Compound & Symmetry & System & Method & Remark & Highest-frequency Γ mode without LO–TO splitting [cm⁻¹] & experimental value \\
\hline
HfZr$_{3}$Se$_{8}$ & No. 164 & - & GFN1-xTB (tight binding) & doubtful: it relaxed to a cell whose proportions differ from the given one's by over 8%; without LO-TO splitting & 218 & - \\
alpha-zirconium & - & - & LDA & without LO-TO splitting & 169 & - \\
Co2FeSi & Fm-3m & - & MACE-MPA-0 (machine-learned potential) & without LO-TO splitting & 290 & - \\
YSc$_{2}$N$_{3}$ & No. 71 & at 2 GPa & PET-OMAD-S (machine-learned potential) & without LO-TO splitting & 559 & - \\
Mg$_{3}$SnS$_{2}$Te$_{2}$ & No. 123 & - & PET-OMat-S (machine-learned potential) & without LO-TO splitting & 289 & - \\
SnSi$_{3}$O$_{8}$ & No. 71 & - & MACE-MPA-0 (machine-learned potential) & without LO-TO splitting & 910 & - \\
cubic strontium titanium oxide & - & - & PET-OMat-S+D3(BJ) (machine-learned potential) & without LO-TO splitting & 530 & highest zone-centre phonon 546.1 cm⁻¹ (cubic perovskite, single crystal, 300 K, FTIR reflectivity) \\
carborundum & No. 216 & on the lattice of GeC & PBE & without LO-TO splitting & 654 & unstrained SiC (3C (zinc blende), F-43m): highest zone-centre phonon 797.5 cm⁻¹ (292 K, FTIR reflectance) \\